Calculated properties

Q: What does HSE give for TiMo$_{6}$ (space group R$\bar{3}$m, No. 166)?
A: The electronic density of states near the Fermi level (within about 0.2 eV) is 0.410 states/eV per atom.

Q: What does GGA-PBEsol give for Cs2AlH5 (space group P4/mmm)?
A: The K$_{0}$ is 20 GPa.

Task: estimate the GGA-PBEsol result for Ti$_{2}$PtNiAl$_{2}$ (space group P$\bar{6}$m2, No. 187) (remark: without LO-TO splitting).
Answer: highest optical phonon frequency at Γ 362 cm⁻¹

Q: What does HSE give for Y3Al (space group Pm-3m)?
A: The theoretical band gap E$_{g}$ is 0.00 eV.

Task: estimate the HSE result for Cu$_{5}$In (space group R32, No. 155).
Answer: mean atomic volume 13.6 Å³/atom

Task: estimate the GGA-PBEsol result for ordered Sc$_{0.5}$Al$_{0.25}$Ga$_{0.25}$N (space group R3m, No. 160).
Answer: hole effective mass (harmonic mean over directions) 0.660 m_e, G$_{H}$ 142.9 GPa, aggregate Young's modulus Y (VRH) 353.8 GPa, elastic constant C$_{11}$ 449.7 GPa and elastic constant C$_{12}$ 129.3 GPa

Task: estimate the SevenNet-0 (machine-learned potential) result for Ti3Pt (space group Pm-3n).
Answer: mean atomic volume 16.0 Å³/atom
In the lab, Ti3Pt (Pm-3n) shows a volume of 15.91 Å³/atom (diffraction).

Q: What does r²SCAN give for hcp metallic silver (+2.25% [0001]/[11$\bar{2}$0] shear strain) (remark: without LO-TO splitting)?
A: The highest optical phonon frequency at Γ is 161 cm⁻¹.

Task: estimate the HSE result for Al$_{2}$B (space group P$\bar{3}$m1, No. 164) (remark: without LO-TO splitting).
Answer: highest optical phonon frequency at Γ 1073 cm⁻¹

Task: estimate the r²SCAN result for Si$_{7}$C (space group I$\bar{4}$2m, No. 121).
Answer: lowest q = 0 optical phonon frequency ν$_{opt}$ (minus sign if imaginary) 184.1 cm⁻¹, direction-averaged lattice contribution to the thermal conductivity at 300 K 97.00 W m-1 K-1, κ$_{lat}$ ⊥ c at 300 K 101.5 W m-1 K-1, lattice thermal conductivity in the c direction at 300 K 88.08 W m-1 K-1 and mean κ$_{lat}$ of the monoisotopic crystal at T = 300 K 102.5 W m-1 K-1

Task: estimate the HSE result for TaPd$_{6}$Zn (space group P4/mmm, No. 123).
Answer: theoretical band gap E$_{g}$ 0.00 eV

Q: What does r²SCAN give for Ti$_{6}$N (space group P$\bar{3}$1m, No. 162) (under biaxial strain of +0.5% in the (0001) plane)?
A: The out-of-plane strain ε$_{⊥}$ for the (0001) orientation is -0.287 %.

Q: What does r²SCAN give for La$_{2}$RhCuC (space group P4/mmm, No. 123) (using the La$_{2}$RhAuC cell parameters)?
A: The electronic density of states near the Fermi level (within about 0.2 eV) is 0.413 states/eV per atom, the directionally averaged bare plasma frequency is 3.847 eV, the ab-plane unscreened plasma frequency is 3.641 eV, the c-axis Drude plasma frequency is 4.229 eV, the ρ$_{0λ}$ averaged over transport directions is 19.49 10⁻¹⁶ Ω m² and the basal-plane resistivity scaling figure of merit (ρ$_{0λ}$) is 21.08 10⁻¹⁶ Ω m².

Task: estimate the optPBE-vdW result for KHI$_{2}$ (space group R$\bar{3}$m, No. 166).
Answer: hole effective mass (harmonic mean over directions) 0.947 m_e, elastic constant C$_{11}$ 7.94 GPa, elastic constant C$_{12}$ 7.01 GPa, elastic constant C$_{13}$ 9.11 GPa and elastic constant C$_{33}$ 22.61 GPa

Task: estimate the PET-OMat-S (machine-learned potential) result for Co$_{2}$PtPdSi$_{2}$ (space group P4mm, No. 99) (+0.75% uniaxial strain parallel to [110]).
Answer: lowest q = 0 optical phonon frequency ν$_{opt}$ (minus sign if imaginary) 89.70 cm⁻¹

Q: What does r2SCAN+D3(BJ) give for TiPt$_{2}$S$_{3}$Se$_{3}$ (space group P3m1, No. 156) (under biaxial strain of -1.5% in the (0001) plane)?
A: The strain-induced change in total energy is 5.197 meV atom⁻¹ and the mean biaxial stress (tension positive) is -2.690 GPa.

Task: estimate the PET-OMat-S (machine-learned potential) result for AuSiAs (space group R3m, No. 160).
Answer: K$_{0}$ 58 GPa

Task: estimate the r²SCAN result for TiMoGeC3 (space group P3m1) (+1.6% biaxial strain in the (0001) plane).
Answer: lattice parameter a 3.398 angstrom, lattice constant c 15.44 angstrom, ρ$_{calc}$ 5.430 g/cm³, average nearest-neighbor distance ⟨d$_{NN}$⟩ 2.021 angstrom, shortest Ge–neighbor distance in the first coordination shell 1.983 angstrom and maximum first-shell Ge–neighbour separation r$_{max}$ 2.093 angstrom

Q: What does r²SCAN give for rhombohedral NaRuF6 (space group R-3, No. 148) (-1% equibiaxial strain in (0001))?
A: The max. atomic spin moment m$_{s}$ is 1.841 μ_B, the strain-induced change in total energy is 0.112 meV atom⁻¹ and the mean biaxial stress (tension positive) is -0.119 GPa.

Task: estimate the WC result for zinc-blende gallium mononitride (under biaxial strain of -1.6% in the (001) plane).
Answer: strain-induced change in total energy 5.217 meV atom⁻¹ and mean biaxial stress (tension positive) -4.209 GPa

Q: What does AM05 give for RuPd$_{2}$NiGe$_{2}$ (space group P$\bar{4}$m2, No. 115)?
A: The theoretical band gap E$_{g}$ is 0.00 eV.

Task: estimate the r²SCAN result for VMoSi3Ge (space group Cm) (+4.5% biaxial strain in the (100) plane) (remark: without LO-TO splitting).
Answer: highest optical phonon frequency at Γ 399 cm⁻¹

Task: estimate the HSEsol result for TiTa$_{3}$Si$_{2}$ (space group Fmm2, No. 42) (under biaxial strain of +0.5% in the (001) plane).
Answer: mean atomic volume 15.6 Å³/atom

Task: estimate the rSCAN result for YAgS$_{2}$ (space group C2, No. 5).
Answer: theoretical band gap E$_{g}$ 1.60 eV

Q: What does HSE give for ordered PbGeS$_{0.5}$Te$_{1.5}$ (space group R3m, No. 160) (ε$_{biax}$ = +3.6% in the (0001) plane, all other strains zero)?
A: The theoretical band gap E$_{g}$ is 1.32 eV.

Task: estimate the MACE-MPA-0 (machine-learned potential) result for LaNiCuSi2 (space group I-4m2).
Answer: mean atomic volume 16.8 Å³/atom

Task: estimate the rev-vdW-DF2 result for LaSc2Ga3 (space group P4/mmm).
Answer: theoretical band gap E$_{g}$ 0.00 eV

Task: estimate the GGA-PBEsol result for Ba9Te2Se (space group C2/m).
Answer: lowest q = 0 optical phonon frequency ν$_{opt}$ (minus sign if imaginary) 19.02 cm⁻¹

Q: What does GGA-PBEsol give for Hf5Se (space group C2/m) (on the lattice of Hf5Te)?
A: The lowest q = 0 optical phonon frequency ν$_{opt}$ (minus sign if imaginary) is 49.71 cm⁻¹.

Q: What does HSE give for InGa3Al2Sb6 (space group Cm)?
A: The heat of formation is -0.25 eV/atom.

Task: estimate the N12 result for In5GaAs2P2Sb2 (space group C2).
Answer: mean atomic volume 28.0 Å³/atom

Q: What does GGA-PBEsol give for ordered Ba$_{0.5}$Ca$_{0.5}$F (space group R$\bar{3}$m, No. 166)?
A: The heat of formation is -2.90 eV/atom.